Simulation summary

| Formula | Space group | System | experimental value | Method | Remark | Formation enthalpy [eV per atom] |
|---|---|---|---|---|---|---|
| Y2ZnGa | P4/mmm | - | - | AM05 | doubtful: it includes the strain energy of another functional's geometry | -0.49 |
| Nb4Rh4Bi3Sb | P-43m | - | - | MACE-MPA-0 (machine-learned potential) | - | -0.14 |
| Sr2MgI6 | #12 | - | - | PET-OMat-S (machine-learned potential) | doubtful: it includes the strain energy of another functional's geometry | -1.60 |
| Mg2Zn3S4Se | #44 | - | - | GGA-PBEsol | - | -1.01 |
| CoNi3Al2 | P2/m | - | - | GGA-PBEsol | - | -0.41 |
| Sn2TiS2Se4 | #156 | - | - | r²SCAN+rVV10 | - | -0.77 |
| AgInTe2 | R3m | - | AgInTe2 (I-42d): formation enthalpy -115 kJ/mol (at 298 K, by electromotive force measurements) | HSE | doubtful: it includes the strain energy of another functional's geometry | -0.34 |
| SrPtAs | P63/mmc | - | - | HSE | - | -1.14 |
| Na2Mg2SbP | P4/nmm | 2 + 2 superlattice | - | optB88-vdW | - | -0.64 |
| Cd2HgS2Te | #119 | - | - | DFT-LDA | - | -0.42 |
| AgZnNO4 | #82 | - | - | r²SCAN | - | -0.37 |
| ZnWF6 | #149 | - | - | GGA-PBEsol | doubtful: a missing or small moment may come from starting with too little spin, or none | -2.20 |
| Ti2PtIrCu2Al2 | #115 | - | - | HSE | doubtful: it includes the strain energy of another functional's geometry | -0.81 |
| KInSi | #187 | - | - | PBEsol+D3(BJ) | - | -0.02 |
| AlScInN3 | #10 | - | - | AM05 | doubtful: it includes the strain energy of another functional's geometry | -1.03 |
| BaZrAs2 | P63/mmc | - | - | HSE | - | -1.29 |
| Sr2ZrMnO6 | Fm-3m | - | - | SCAN | not the ground state; doubtful: it includes the strain energy of another functional's geometry | -3.20 |
| LuScCF2 | #12 | - | - | rev-vdW-DF2 | doubtful: it includes the strain energy of another functional's geometry | -2.51 |
| MgZn3Sn4As8 | #1 | - | - | GGA-PBEsol | - | -0.17 |
| SrRuCdH6 | #160 | - | - | r²SCAN | - | -0.36 |
| Ba3Zn2O5 | #71 | - | - | HSE | - | -2.03 |
| ZrS2 | C2/m | - | ZrS2 (P-3m1): formation enthalpy -135.3 kcal/mol (298 K) | PET-OMat-S+D3(BJ) (machine-learned potential) | - | -1.61 |
| Ta5Nb3Pt2 | #38 | - | - | r²SCAN+D3(BJ) | - | -0.24 |
| CuPbSeTe | #31 | - | - | r²SCAN+rVV10 | - | -0.26 |